{"compound": "La5Sn3O", "space_group": "P63/mcm", "method": "r2SCAN+rVV10", "atomic volume [Å3/atom]": 28.9}
{"compound": "SrNi2Sb4", "space_group": "I4/mmm", "method": "r²SCAN", "atomic volume [Å3/atom]": 26.9}
{"compound": "Ag2Au", "space_group": "Immm", "method": "r²SCAN", "atomic volume [Å3/atom]": 17.4}
{"compound": "Sc2Ge5Te9", "space_group": "P31m", "method": "r2SCAN+rVV10", "atomic volume [Å3/atom]": 30.1}
{"compound": "LuCuZnAs2", "space_group": "P3m1", "method": "r²SCAN", "atomic volume [Å3/atom]": 18.9}
{"compound": "MgHf2N3", "space_group": "Immm", "method": "r²SCAN", "atomic volume [Å3/atom]": 11.2}
{"compound": "half-Heusler TiPdSb", "method": "r²SCAN", "atomic volume [Å3/atom]": 20.1}
{"compound": "Cs2Rb3NaTa2O8", "space_group": "R3", "method": "PBE0", "atomic volume [Å3/atom]": 23.8}
{"compound": "KBC5", "space_group": "Amm2", "method": "HSE06", "atomic volume [Å3/atom]": 12.7}
{"compound": "Mo2O3(PO4)2", "space_group": "Pc", "experiment": "Mo2O3(PO4)2 (Pnma): volume 13.79 Å³/atom (diffraction)", "method": "r2SCAN+U", "atomic volume [Å3/atom]": 14.1}
{"compound": "V6Bi", "space_group": "P4/nmm", "method": "r²SCAN", "atomic volume [Å3/atom]": 16.3}
{"compound": "Hg2TlAs2", "space_group": "R-3m", "method": "rev-vdW-DF2", "atomic volume [Å3/atom]": 26.7}
{"compound": "Ca3Sc4Bi4", "space_group": "Immm", "method": "r²SCAN", "atomic volume [Å3/atom]": 29.1}
{"compound": "Li3La5Ti6Nb2O26", "space_group": "P2", "method": "r²SCAN", "atomic volume [Å3/atom]": 12.4}
{"compound": "Mg3Cr2Si3O12 garnet", "experiment": "volume 9.86 Å³/atom (diffraction)", "method": "r2SCAN+U", "atomic volume [Å3/atom]": 9.8}
{"compound": "SnTaS2", "space_group": "P-6m2", "experiment": "SnTaS2 (P63/mmc): volume 20.49 Å³/atom (diffraction)", "method": "r²SCAN", "atomic volume [Å3/atom]": 21.0}